Simulation summary

compound	space group	case	method	result	experimental value
BaS6	C2/c	-	OFR2	formation energy -0.6 eV/atom	-
ordered MgW0.5Mo0.5O3	R3, No. 146	Cl on the O site (Cl_O) (site 2 of 2), 1/24 substitution	r2SCAN meta-GGA	ΔE_sub 3.9 eV	-
LaRh2PtB	P4/mmm	neutral B vacancy, 30-atom cell	optB88-vdW	near-Fermi-level density of states (DOS, window half-width ≈ 0.4 eV) 0.549 states/eV per atom	-
Cu3Sr	P63/mmc, No. 194	-	r2SCAN meta-GGA	near-Fermi-level density of states (DOS, window half-width ≈ 0.2 eV) 0.378 states/eV per atom	-
Ta3W3C2N4	P3m1	P substituting for N (site 3 of 4), 1 in 16	HSE06 hybrid DFT	ΔE_sub 2.6 eV	-
AuYO (100)	P4/nmm, No. 129	d_slab = 3.8 Å	HISS+SOC	ionization potential 6.0 eV	-
ordered TaSnS3.5Se0.5	P3m1, No. 156	Sb on the S site (Sb_S) (site 1 of 7), 1/28 substitution	r2SCAN meta-GGA	near-Fermi-level density of states (DOS, window half-width ≈ 0.4 eV) 0.328 states/eV per atom	-
CdAg2SiS4	Pmn21, No. 31	Ga on the Si site (Ga_Si), 1/4 substitution	HSE06 hybrid DFT	computed largest energy gap near the Fermi level 2.129 eV; computed energy gap between occupied and unoccupied states 0.000 eV	undoped CdAg2SiS4 (Pmn21): band gap = 2.56 eV (powder, diffuse reflectance)
PtCoW2 (100)	I4/mmm, No. 139	d_slab = 3.8 Å	DFT (PBEsol)	E_surf 3.1 J/m²	-
Al6N3P2As	Pm, No. 6	Te on the As site (Te_As), 1/4 substitution	DFT (PBEsol)	near-Fermi-level density of states (DOS, window half-width ≈ 0.4 eV) 0.078 states/eV per atom	-
ZrAu2Ga	Fm-3m	(110) surface, 9.3 Å film	r2SCAN+SOC	near-Fermi-level density of states (DOS, window half-width ≈ 0.2 eV) 0.643 states/eV per atom	-
CaSr8 (101)	I4/mmm, No. 139	d_slab = 10.6 Å	r2SCAN meta-GGA	near-Fermi-level density of states (DOS, window half-width ≈ 0.2 eV) 1.319 states/eV per atom	-